Computed values

HSE06 run on Bi2SbSc3 (Immm) finished: calculated fundamental gap including spin–orbit effects = 0.00 eV
r²SCAN run on AlB2-type uranium diboride finished: calculated fundamental gap including spin–orbit effects = 0.00 eV [measured: band gap 0 eV (a metal, no gap)]
r²SCAN run on B6Hf3Nb2 (Cmmm) finished: calculated fundamental gap including spin–orbit effects = 0.00 eV
r²SCAN run on Zn4Ga4Sn (C2/m) finished: calculated fundamental gap including spin–orbit effects = 0.00 eV
HSE06 run on F12Hg4Ra (Im-3m) finished: calculated fundamental gap including spin–orbit effects = 0.00 eV
HSE06 run on Y4PtSe2S (P2/m) finished: calculated fundamental gap including spin–orbit effects = 0.00 eV
r²SCAN run on C3Hf8N3S2 (P-3m1) finished: calculated fundamental gap including spin–orbit effects = 0.00 eV
r²SCAN run on RaGdB12 (P4/mmm) finished: calculated fundamental gap including spin–orbit effects = 0.00 eV
r²SCAN run on Al3IrMg2 (R-3m) finished: calculated fundamental gap including spin–orbit effects = 0.00 eV
HSE06 run on AsSb5Sc6 (C2/m) finished: calculated fundamental gap including spin–orbit effects = 0.00 eV
r²SCAN run on As3Ca3Ir2 (Cmcm) finished: calculated fundamental gap including spin–orbit effects = 0.00 eV
r²SCAN run on InIr4La (F-43m) finished: calculated fundamental gap including spin–orbit effects = 0.00 eV
HSE06 run on BrTeTl2 (Cmcm) finished: calculated fundamental gap including spin–orbit effects = 0.00 eV
HSE06 run on Li2LaAcSi2 (P-3m1) finished: calculated fundamental gap including spin–orbit effects = 0.00 eV
r²SCAN run on NbTa14V (Cmmm) finished: calculated fundamental gap including spin–orbit effects = 0.00 eV
r²SCAN run on TlNiPuS3 (Cmcm) finished: calculated fundamental gap including spin–orbit effects = 0.09 eV